When face-centered cubic Co is calculated with PBE+SOC, the density of states within about 0.2 eV of the Fermi level is 1.175 states/eV per atom, the mean Fermi velocity is 3.647 10⁵ m/s and the largest spin moment on one atom is 1.696 μB. When Co (cubic close-packed (fcc), nanocrystalline, Fm-3m) is measured, the ordered moment is 1.8 μB (film, 21.6 nm, for Co, 300 K, SQUID magnetometry).
When B2 W0.5Mo0.5 is calculated with r²SCAN, the density of states within about 0.2 eV of the Fermi level is 0.485 states/eV per atom.
We ran PBE+D3(BJ) on FeS (P4/nmm) and found that its density of states within about 0.2 eV of the Fermi level is 0.522 states/eV per atom, its mean Fermi velocity is 3.109 10⁵ m/s, its Drude plasma energy (mean over directions) is 3.127 eV, its Drude plasma energy (in the basal plane) is 3.741 eV, its Drude plasma energy (along c) is 1.155 eV and its resistivity times mean free path, ρλ (mean over directions) is 18.55 10⁻¹⁶ Ω m².
When the hafnium molybdenum nitride HfMo2N3 (#164) (in the HfTa2N3 lattice) is calculated with SCAN, the density of states within about 0.2 eV of the Fermi level is 0.547 states/eV per atom.